{"compound": "Ru6Rh4CuNi", "space_group": "P3m1", "method": "PET-OMat-S (machine-learned potential)", "remark": "without LO-TO splitting", "maximum zone-center phonon frequency (no LO-TO splitting) [cm⁻¹]": 272}
{"compound": "YTiZrIr2", "space_group": "I-4m2", "method": "HSE03", "remark": "without LO-TO splitting", "maximum zone-center phonon frequency (no LO-TO splitting) [cm⁻¹]": 277}
{"compound": "Ta4Ru5", "space_group": "I4/mmm", "method": "PET-OMat-S (machine-learned potential)", "remark": "without LO-TO splitting", "maximum zone-center phonon frequency (no LO-TO splitting) [cm⁻¹]": 238}
{"compound": "CoFe7", "space_group": "Fm-3m", "method": "EAM (force field)", "remark": "without LO-TO splitting", "maximum zone-center phonon frequency (no LO-TO splitting) [cm⁻¹]": 278}
{"compound": "Co2Ru2Ni3", "space_group": "R3m", "method": "SevenNet-l3i5 (machine-learned potential)", "remark": "without LO-TO splitting", "maximum zone-center phonon frequency (no LO-TO splitting) [cm⁻¹]": 352}
{"compound": "K2PuCl6", "space_group": "C2/m", "method": "PET-OMat-S (machine-learned potential)", "remark": "without LO-TO splitting", "maximum zone-center phonon frequency (no LO-TO splitting) [cm⁻¹]": 281}
{"compound": "La2TaN3O", "space_group": "Immm", "method": "HSE", "remark": "without LO-TO splitting", "maximum zone-center phonon frequency (no LO-TO splitting) [cm⁻¹]": 658}
{"compound": "Tl2GeClBr3", "space_group": "Immm", "method": "GGA-PBEsol", "remark": "without LO-TO splitting", "maximum zone-center phonon frequency (no LO-TO splitting) [cm⁻¹]": 129}
{"compound": "Cs2KHS2O8", "space_group": "C2/m", "method": "GGA-PBEsol", "remark": "without LO-TO splitting", "maximum zone-center phonon frequency (no LO-TO splitting) [cm⁻¹]": 1523}
{"compound": "Ga3B2As4Sb", "space_group": "Cm", "method": "PET-MAD-S 1.6 (machine-learned potential)", "remark": "without LO-TO splitting", "maximum zone-center phonon frequency (no LO-TO splitting) [cm⁻¹]": 596}
{"compound": "SnClF3", "space_group": "Cmcm", "system": "at 4 GPa", "method": "HSE06+D3", "remark": "without LO-TO splitting", "maximum zone-center phonon frequency (no LO-TO splitting) [cm⁻¹]": 692}
{"compound": "MgBeCd2Te4", "space_group": "P3m1", "method": "PET-MAD-S 1.6 (machine-learned potential)", "remark": "without LO-TO splitting", "maximum zone-center phonon frequency (no LO-TO splitting) [cm⁻¹]": 462}
{"compound": "TiFe3Ga2", "space_group": "P4/mmm", "method": "PET-OMat-S (machine-learned potential)", "remark": "without LO-TO splitting", "maximum zone-center phonon frequency (no LO-TO splitting) [cm⁻¹]": 296}
{"compound": "HgZnSSe", "space_group": "R3m", "system": "+3% biaxial strain in the (0001) plane", "method": "Stillinger-Weber (force field)", "remark": "without LO-TO splitting", "maximum zone-center phonon frequency (no LO-TO splitting) [cm⁻¹]": 405}
{"compound": "Hf2NbGa", "space_group": "Cmcm", "method": "PET-OMat-S (machine-learned potential)", "remark": "without LO-TO splitting", "maximum zone-center phonon frequency (no LO-TO splitting) [cm⁻¹]": 186}
{"compound": "C2H4Sb4", "space_group": "Cc", "system": "at 3 GPa", "method": "rVV10", "remark": "without LO-TO splitting", "maximum zone-center phonon frequency (no LO-TO splitting) [cm⁻¹]": 2938}
{"compound": "Pd3AuSn6", "space_group": "R-3m", "method": "GGA-PBEsol", "remark": "without LO-TO splitting", "maximum zone-center phonon frequency (no LO-TO splitting) [cm⁻¹]": 179}
{"compound": "Co5CuGa4", "space_group": "P4/mmm", "method": "PET-OMat-S (machine-learned potential)", "remark": "without LO-TO splitting", "maximum zone-center phonon frequency (no LO-TO splitting) [cm⁻¹]": 258}
{"compound": "TiCo7", "space_group": "Fm-3m", "method": "MEAM (force field)", "remark": "without LO-TO splitting", "maximum zone-center phonon frequency (no LO-TO splitting) [cm⁻¹]": 302}
{"compound": "Ta4IrAg3", "space_group": "Pmmm", "method": "GGA-PBEsol", "remark": "without LO-TO splitting", "maximum zone-center phonon frequency (no LO-TO splitting) [cm⁻¹]": 196}
{"compound": "MgAt2", "space_group": "P-3m1", "method": "rev-vdW-DF2", "remark": "without LO-TO splitting", "maximum zone-center phonon frequency (no LO-TO splitting) [cm⁻¹]": 243}
{"compound": "Pd4Ge", "space_group": "P4/nbm", "method": "PET-OMAD-S (machine-learned potential)", "remark": "without LO-TO splitting", "maximum zone-center phonon frequency (no LO-TO splitting) [cm⁻¹]": 263}
{"compound": "Ni13CoIr2", "space_group": "P4/mmm", "method": "GGA-PBEsol", "remark": "without LO-TO splitting", "maximum zone-center phonon frequency (no LO-TO splitting) [cm⁻¹]": 305}
{"compound": "SrPt2AlGe", "space_group": "P4/nmm", "method": "PET-OMAD-S (machine-learned potential)", "remark": "without LO-TO splitting", "maximum zone-center phonon frequency (no LO-TO splitting) [cm⁻¹]": 292}
{"compound": "tetragonal CsO2", "system": "+2.4% biaxial strain in the (001) plane, other dimensions held", "method": "PET-OMat-S (machine-learned potential)", "remark": "without LO-TO splitting", "maximum zone-center phonon frequency (no LO-TO splitting) [cm⁻¹]": 1155, "experimental value": "unstrained CsO2 (I4/mmm): highest zone-centre phonon 1134 cm⁻¹ (powder, 295 K, Raman)"}
{"compound": "C6ClI2N3O6", "space_group": "C2", "method": "rVV10", "remark": "without LO-TO splitting", "maximum zone-center phonon frequency (no LO-TO splitting) [cm⁻¹]": 1490}
{"compound": "Hf2VB6", "space_group": "P6/mmm", "method": "PET-MAD-S 1.6 (machine-learned potential)", "remark": "without LO-TO splitting", "maximum zone-center phonon frequency (no LO-TO splitting) [cm⁻¹]": 848}
{"compound": "Ti2W3O12", "space_group": "Pbcn", "method": "GGA-PBEsol", "remark": "without LO-TO splitting", "maximum zone-center phonon frequency (no LO-TO splitting) [cm⁻¹]": 939}
{"compound": "Ca2YSbO6", "space_group": "Fm-3m", "method": "MACE-MPA-0 (machine-learned potential)", "remark": "without LO-TO splitting", "maximum zone-center phonon frequency (no LO-TO splitting) [cm⁻¹]": 812}
{"compound": "Au2HgSiS2Se2", "space_group": "Fmm2", "method": "r²SCAN", "remark": "without LO-TO splitting", "maximum zone-center phonon frequency (no LO-TO splitting) [cm⁻¹]": 468}
{"compound": "Co3AgCu3", "space_group": "Imm2", "method": "EAM (force field)", "remark": "without LO-TO splitting", "maximum zone-center phonon frequency (no LO-TO splitting) [cm⁻¹]": 287}
{"compound": "Ti6CrSb2", "space_group": "Amm2", "method": "MACE-MPA-0 (machine-learned potential)", "remark": "doubtful: it relaxed to a cell whose proportions differ from the given one's by over 8%; without LO-TO splitting", "maximum zone-center phonon frequency (no LO-TO splitting) [cm⁻¹]": 232}